First-principles data

Crystal & Space group & Case & Theory & Remark & Result & experiment \\
\hline
GeSi$_{2}$O$_{6}$ & P2$_{1}$2$_{1}$2$_{1}$, orthorhombic & - & r2SCAN meta-GGA & - & magnetic moment per atom 0.00 μB/atom & - \\
Mg$_{30}$CdZnO$_{32}$ & P4/mmm, tetragonal & - & HSE06 hybrid DFT & - & magnetic moment per atom 0.00 μB/atom & - \\
MgPtTeO$_{6}$ & P321, trigonal & - & HSE06 hybrid DFT & - & magnetic moment per atom 0.00 μB/atom & - \\
RbAlTe$_{2}$ & C2/c, monoclinic & temperature: 300 & Boltzmann equation in PET-MAD, on a structure that the potential relaxed and DFT didn't & - & relative coherence contribution to the lattice thermal conductivity at 300 K (BTE, machine-learned potential) 42.33 %; four-phonon scattering fraction for heat-carrying phonons at 300 K (BTE, MLIP) 17.5 %; phonon mean free path at 50% cumulative lattice thermal conductivity at 300 K (BTE, machine-learning potential) 4.2 nm; phonon thermal conductivity along a at 300 K from the BTE with MLIP force constants 0.39 W/(m K); MLIP-based phonon thermal conductivity in the b direction at 300 K from Boltzmann transport theory 0.40 W/(m K); lattice thermal conductivity κ$_{L}$ in the c direction at 300 K from the phonon BTE with a machine learning interatomic potential 0.22 W/(m K) & - \\
PbFCl-type LaSF & - & - & r2SCAN meta-GGA & - & mean atomic volume 19.1 A^3/atom & volume = 18.96 Å³/atom (diffraction) \\
SnGeTe$_{2}$ & R3m, rhombohedral & temperature: 900, bands: hse06, carriers: electrons, doping: 19 & r2SCAN's bands fitted to HSE06's (with spin-orbit coupling) & - & electronic band gap used (HSE06 hybrid functional, spin-orbit effects included) 0.40 eV & - \\
π-TmBO$_{3}$ & - & - & HSE06 hybrid DFT & 4f levels left out & calculated electronic band gap 7.55 eV & - \\
Cs$_{4}$Zn$_{6}$Ga$_{4}$SnBi$_{12}$ & I-43m, cubic & - & r2SCAN meta-GGA & - & mass density 7.39 g/cm^3; energy relative to competing phases 0 meV/atom; cohesive energy (E$_{coh}$) 2.18 eV atom⁻¹ & - \\
Cu2SiO3 & Pmmn & - & r2SCAN+U+rVV10 & - & mean atomic volume 10.4 A^3/atom & - \\
Ca2In & Pnma & - & r2SCAN meta-GGA & - & charge-current spin polarization P$_{j}$ (majority spin positive) 0.00 %; smallest principal value of the plasma frequency tensor 1.56 eV; maximum directional plasma frequency ω$_{p}$,max 2.13 eV; ρ × λ 42.0 10⁻¹⁶ Ω m²; resistivity–mean free path product along the most favorable axis 35.5 10⁻¹⁶ Ω m²; worst-axis ρλ product 62.4 10⁻¹⁶ Ω m² & - \\
YInO$_{3}$(10-14) slab & R-3, rhombohedral & - & r2SCAN+rVV10 & - & surface energy γ 1.59 J m-2 & - \\
Pb$_{3}$CdS$_{4}$ & Pm-3m, cubic & - & r2SCAN+rVV10 & - & mass density 7.23 g/cm^3; energy relative to competing phases 68 meV/atom; cohesive energy (E$_{coh}$) 3.50 eV atom⁻¹; density of states at the Fermi energy 0.06 per eV per atom & - \\
NiPt7Si8 & Pm & - & r2SCAN, harmonic & - & r2SCAN frequency of the lowest optical mode at Γ (negative values denote imaginary frequencies) 21 1/cm; ω$_{max}$(Γ) (r2SCAN, no LO-TO splitting) 430 1/cm; minimum r2SCAN phonon frequency at cell-doubling zone-boundary points (negative if imaginary) 36 1/cm; frequency of the leading phonon instability in r²SCAN (negative, 0 if no mode is unstable) 0 1/cm; highest phonon frequency calculated with r2SCAN 431 1/cm; first moment of the normalized r2SCAN phonon density of states 211 1/cm & - \\
Rb$_{2}$Zn$_{3}$Te$_{4}$ & Ibam, orthorhombic & gap: HSE06, wavelength: 248, period: 100, width: 30, height: 150 & an index that was given by hand & a lower bound, with an index that was given by hand & wire-grid polarizer extinction ratio at 248 nm 66.1 dB & - \\
BaPb2F6 & P-62m & - & HSE06 hybrid DFT & - & calculated electronic band gap 4.46 eV & - \\
Be$_{2}$SiSe$_{4}$ & I-4, tetragonal & - & r2SCAN meta-GGA & - & magnetic moment per atom 0.00 μB/atom & - \\
YPtSb & F-43m, cubic & temperature: 300 & Boltzmann equation in PET-MAD, on a structure that the potential relaxed and DFT didn't & - & relative coherence contribution to the lattice thermal conductivity at 300 K (BTE, machine-learned potential) 1.14 %; four-phonon scattering fraction for heat-carrying phonons at 300 K (BTE, MLIP) 5.6 %; phonon mean free path at 50% cumulative lattice thermal conductivity at 300 K (BTE, machine-learning potential) 61.1 nm; phonon thermal conductivity along a at 300 K from the BTE with MLIP force constants 3.95 W/(m K); MLIP-based phonon thermal conductivity in the b direction at 300 K from Boltzmann transport theory 3.95 W/(m K); lattice thermal conductivity κ$_{L}$ in the c direction at 300 K from the phonon BTE with a machine learning interatomic potential 3.95 W/(m K) & - \\
MgSi$_{12}$C$_{12}$ & P3m1, trigonal & - & HSE06 hybrid DFT & - & magnetic moment per atom 0.00 μB/atom & - \\
NiCr$_{2}$O$_{7}$ & P2$_{1}$/c, monoclinic & temperature: 300 & Boltzmann equation in r2SCAN+U & without scattering by spins & mean phonon thermal conductivity κ$_{ph}$ at 300 K calculated using r2SCAN with a Hubbard U correction 3.05 W/(m K); lattice thermal conductivity along the least conductive direction at 300 K (BTE, r2SCAN+U) 2.41 W/(m K); ratio of maximum to minimum directional lattice thermal conductivity at 300 K from the Boltzmann transport equation with r2SCAN+U 1.59 & - \\
Sc$_{2}$Cd$_{2}$O(01-13) slab & P-3m1, trigonal & - & r2SCAN+rVV10 & - & surface energy γ 1.25 J m-2 & - \\
Be$_{2}$PN$_{3}$ & Cmc2$_{1}$, orthorhombic & temperature: 300 & HSE06 hybrid DFT & - & κ$_{L}$ along c at 300 K (HSE06, phonon BTE) 143.72 W/(m K) & - \\
BeGa$_{2}$O$_{4}$ & I-42d, tetragonal & - & r2SCAN, harmonic & - & r2SCAN frequency of the lowest optical mode at Γ (negative values denote imaginary frequencies) 131 1/cm; ω$_{max}$(Γ) (r2SCAN, no LO-TO splitting) 762 1/cm; minimum r2SCAN phonon frequency at cell-doubling zone-boundary points (negative if imaginary) 82 1/cm; frequency of the leading phonon instability in r²SCAN (negative, 0 if no mode is unstable) 0 1/cm; highest phonon frequency calculated with r2SCAN 882 1/cm; first moment of the normalized r2SCAN phonon density of states 455 1/cm & - \\
Rh$_{3}$PbSn$_{2}$(30-31) slab & P-62m, hexagonal & - & r2SCAN meta-GGA & - & surface energy γ 1.32 J m-2 & - \\
PtSnS$_{4}$ & P-3m1, trigonal & temperature: 300, mass of: Pt, mass: 118.7 & Boltzmann equation in r2SCAN+rVV10, with Pt's mass set to 118.7 & - & r2SCAN Boltzmann-transport lattice thermal conductivity κ$_{lat}$ at 300 K, averaged over x, y and z, with the mass of one element artificially changed 36.69 W/(m K); maximum directional κ$_{L}$ at 300 K from the r2SCAN phonon Boltzmann transport equation with one element's mass modified 54.29 W/(m K); lowest directional κ$_{L}$ at 300 K (r2SCAN, phonon BTE, mass of one element altered) 1.49 W/(m K); ratio of κ$_{ph}$ along the most conductive direction to that along the least conductive at 300 K with one element assigned a different mass (Boltzmann transport, r²SCAN meta-GGA) 36.50; mean phonon thermal conductivity of the isotopically pure crystal at 300 K from the Boltzmann transport equation in r2SCAN, with the mass of one element altered 37.45 W/(m K); mean relative phonon linewidth at 300 K (BTE, r2SCAN, one element's mass changed) 1.10 % & - \\